First-principles data

tetragonal Ca$_3$SiO$_5$ (I4/mcm) was studied in r²SCAN, where its bulk modulus B equals 108 GPa.

rhombohedral La$_2$Rh$_3$Hg (R-3m) was studied in HSE06, where its bulk modulus B equals 113 GPa.

Within SevenNet-0 (machine-learned potential), rhombohedral AuIn$_2$Bi (R3m) is found to have a bulk modulus B of 42 GPa.

Within CHGNet 0.3.0 (machine-learned potential), orthorhombic InSbO$_4$ (Cmmm) (on the lattice of BiSbO4) is found to have a bulk modulus B of 75 GPa.

rhombohedral W$_6$AgSe$_8$ (R-3) was studied in PET-OMat-S (machine-learned potential), where its bulk modulus B equals 59 GPa.

trigonal Ge$_5$SnS$_5$Te (P3m1) was studied in SevenNet-l3i5 (machine-learned potential), where its bulk modulus B equals 13 GPa.

Within PBEsol, tetragonal TiGeO$_4$ (I-4m2) is found to have a bulk modulus B of 193 GPa.

Within PET-MAD-S 1.6 (machine-learned potential), Pb3ZnS4 (P4/mmm) is found to have a bulk modulus B of 52 GPa.

Within MACE-MPA-0 (machine-learned potential), cubic MnAu$_2$Ga (Fm-3m) is found to have a bulk modulus B of 118 GPa.

Sc3Sb2Te (C2/c) was studied in MACE-MPA-0 (machine-learned potential), where its bulk modulus B equals 63 GPa.

ordered W₀.₅Mo₀.₅IrCo₂ (Amm2) was studied in PBEsol, where its bulk modulus B equals 317 GPa.

orthorhombic Hf$_3$Nb$_3$Ir$_2$ (Pmm2) was studied in PET-OMat-S (machine-learned potential), where its bulk modulus B equals 180 GPa.

orthorhombic Y$_8$C$_2$BiPb$_3$ (Amm2) was studied in PET-OMat-S (machine-learned potential), where its bulk modulus B equals 64 GPa.

tetragonal HfGeN$_2$O (I4mm) was studied in PBEsol, where its bulk modulus B equals 149 GPa.

monoclinic AgGa$_2$S$_3$Br (Cm) (on the lattice of AgGa2S3I) was studied in r²SCAN, where its bulk modulus B equals 32 GPa.

Within PBEsol, rhombohedral SrMnO$_3$ (R-3c) (remark: not the ground state) is found to have a bulk modulus B of 186 GPa. Experimentally, SrMnO3 (6-layer polytype, P63/mmc) has a bulk modulus of 143.7 GPa (powder, synchrotron XRD in diamond anvil cell).